compound, space group, system, functional, remark, calculated energy band gap [eV], lab value
Cd1 Hf1 O7 Si2, No. 5, -, RPBE, -, 4.01, -
Si5 Sn1, No. 44, P = 1 GPa, PBE0@PBE, -, 1.47, -
ordered Ba0.5Ca0.5ZrO3, No. 25, -, HSE06@PBE, -, 5.17, -
ordered In0.5Al0.5N, No. 122, "(001) plane strained biaxially by +3.6%, remaining dimensions unchanged", LDA (VWN), -, 1.01, "In0.5Al0.5N (alloy, wurtzite, P63mc): optical gap 2.56 eV (film, sputtered on sapphire, degenerate n-type 10^20-10^21 cm-3, Burstein-Moss shifted)"
RuFe2Pt, P4/mmm, -1.6% uniaxial strain along [110], PBEsol, -, 0.00, -
Al2 Sc1 Ta1, No. 31, under biaxial strain of -1% in the (001) plane, PBEsol, -, 0.00, -
ZnY6Ag, P-6m2, -, r2SCAN, -, 0.00, -
C2 Hf1 Si1, No. 115, -, LDA, -, 0.00, -
ordered Ba0.5Ca0.5FCl, No. 99, uniaxial strain ε = +0.8% along [001], HSE06@PBE, -, 6.49, -
N3 Nb1 Ta1 V1, No. 187, "P-6m2 ordered phase, 14% dissimilar pairs", r2SCAN, -, 0.00, -
Hg6 S1 Se2 Te3, No. 156, with the lattice vectors of Cd6SSe2Te3, PBE0, "doubtful: the k-mesh, or the interpolation on it, may be too coarse", 0.50, -
BaPbZr2O6, P4/mmm, at 9 GPa, HSE06@PBE, -, 4.96, -
Cu2O, Pn-3m, +1.5% uniaxial strain along [111], LDA (VWN), -, 0.56, "unstrained Cu2O (cuprite, Pn-3m): band gap 2.0 eV"
F1 H4 N1, No. 186, under biaxial strain of +1% in the (0001) plane, GW (G₀W₀@PBE), -, 9.67, -
cadmium thiogallate (CdGa2S4), -, uniaxial strain ε = +1.5% along [100], rev-vdW-DF2, -, 2.06, unstrained CdGa2S4 (I-4): band gap 3.44 eV
K2 O4 Zn1 Zr1, No. 216, -, PBE, -, 1.83, -